DFT results

1. GeHfO4 [F-43m]: GGA-PBEsol GH 17.95 GPa, Young's modulus (Voigt–Reuss–Hill average) 50.87 GPa, C11 117.6 GPa, C12 94.37 GPa, C44 24.01 GPa, ν (Hill average) 0.417
2. ZnAs [Pbca], +2.4% [010] uniaxial strain: PET-OMat-S (machine-learned potential) volume 20 Å3/atom [observed: unstrained ZnAs (Pbca): volume 19.46 Å³/atom (100 K, diffraction)]
3. Fe4N [P-43m]: GGA-PBEsol N(E) within ~0.2 eV of EF 1.312 states/eV per atom, spin polarisation of the electronic states near the Fermi level -40.52 %, largest local spin magnetic moment μ_spin 2.079 μB [observed: Fe4N (perovskite type, Pm-3m): ordered moment 2 μB (for Fe, Fe(f) site)]
4. Ta2TiCo9 [P-3m1]: PW91 N(E) within ~0.4 eV of EF 1.211 states/eV per atom
5. rock-salt MgO, biaxially strained by -1.2% in the (001) plane: SCAN volume 9 Å3/atom [observed: unstrained MgO (Fm-3m): volume 9.35 Å³/atom (300 K, diffraction)]
6. CuAl3 [Pm-3m]: r²SCAN (remark: doubtful) mean Fermi velocity ⟨vF⟩ 13.11 10⁵ m/s
7. BiGe2SbS5, sheet, +1.5% biaxial strain in its plane: HSEsol calculated Eg (direct) 1.110 eV
8. ZrMoN2 [P-6m2]: MACE-MPA-0 (machine-learned potential) lowest q = 0 optical phonon frequency ν_opt (minus sign if imaginary) -77.12 1/cm